| Compound | Space group | Method | r2SCAN volume at 300 K including vibrational effects [Å³ per atom] | observed |
|---|---|---|---|---|
| Y2Ni2Hg | Immm, orthorhombic | r2SCAN, at 300 K with vibrations | 19.78 | - |
| chalcopyrite-type ZnGeP2 | - | r2SCAN, at 300 K with vibrations | 20.06 | volume 20.05 Å³/atom (diffraction) |
| clausthalite (PbSe) | - | r2SCAN+rVV10, at 300 K with vibrations | 29.48 | volume 28.71 Å³/atom (diffraction) |
| CeNi | Cmcm | r2SCAN, at 300 K with vibrations | 20.67 | - |
| Sc2HgN | Cmcm | r2SCAN, at 300 K with vibrations | 16.50 | - |
| BiSc3Te2 | Immm, orthorhombic | r2SCAN, at 300 K with vibrations | 26.40 | - |
| zinc-blende AlAs | F-43m, cubic | r2SCAN+rVV10, at 300 K with vibrations | 22.86 | volume 22.67 Å³/atom (diffraction) |
| ordered Mg0.5Zn0.5Te0.5Se0.5 | R3m, rhombohedral | r2SCAN, at 300 K with vibrations | 27.86 | - |